| Formula | Space group | Case | Method | Cell volume per atom [Å³/atom] | experiment |
|---|---|---|---|---|---|
| orthorhombic Ga11La3 | Immm, no. 71 | - | r2SCAN+rVV10 | 20.4 | - |
| Ba3InAs3 | Pnma | - | r2SCAN+rVV10 | 33.3 | volume 32.86 Å³/atom (diffraction) |
| Ta4MoC4 | P3m1 | - | r2SCAN | 11.8 | - |
| trigonal Ge2I3Pr4 | P-3m1, no. 164 | - | rev-vdW-DF2 | 33.6 | - |
| TaGa2 | Pnma | - | r2SCAN | 15.9 | - |
| Nd3TaO7 | Cmcm | - | r2SCAN+rVV10 | 14.2 | Nd3TaO7 (C2221): volume 14.38 Å³/atom (298 K, diffraction) |
| cubic Al3CZr3 | Fd-3m, no. 227 | - | r2SCAN | 17.0 | - |
| hexagonal ordered Mg0.25Cd0.75 | P63/mmc, no. 194 | - | LDA | 19.5 | volume 21.22 Å³/atom (diffraction) |
| Y4Au3Ge | Amm2 | - | r2SCAN | 23.8 | - |
| hexagonal PtSmSn | P-62m, no. 189 | - | r2SCAN | 22.4 | - |
| cubic F4Ge | I-43m, no. 217 | - | r2SCAN+rVV10 | 14.6 | volume 16.50 Å³/atom (diffraction) |
| monoclinic BaCoN2Sr | C2/m, no. 12 | - | r2SCAN | 19.7 | - |
| monoclinic BeP2 | C2/c, no. 15 | - | r2SCAN+rVV10 | 15.7 | - |
| BiO(IO3) | Pca21 | - | r2SCAN+D4 | 14.8 | volume 14.96 Å³/atom (296 K, diffraction) |
| triclinic InPO4·H2O | P-1, no. 2 | - | r2SCAN+rVV10 | 10.1 | volume 10.28 Å³/atom (diffraction) |
| LiRa3Ti5Ta3O21 | Cmc21 | - | r2SCAN | 12.9 | - |
| tetragonal LaRuSi | P4/nmm, no. 129 | - | r2SCAN+rVV10 | 21.2 | volume 20.92 Å³/atom (diffraction) |
| rhombohedral Na2Nb4O11 | R3c, no. 161 | - | r2SCANh | 12.0 | Na2Nb4O11 (C2/c): volume 12.01 Å³/atom (diffraction) |
| rhombohedral C3Hf2Ti2 | R-3m, no. 166 | - | PBEsol | 12.7 | - |
| trigonal CHf2N4 | P-3m1, no. 164 | - | HSE06 | 12.3 | - |
| vacancy-ordered double perovskite Cl6Rb2Sn | Fm-3m, no. 225 | - | r2SCAN | 29.3 | volume 28.94 Å³/atom (diffraction) |
| tetragonal In2SSe2 | I41md, no. 109 | - | r2SCAN+rVV10 | 32.9 | - |
| triclinic Mo4O15Y2 | P-1, no. 2 | no spin | r2SCAN+U | 14.9 | Mo4O15Y2 (P21/c): volume 15.79 Å³/atom (293 K, diffraction) |
| hexagonal N2SiTa3 | P63/mmc, no. 194 | - | r2SCAN | 12.4 | - |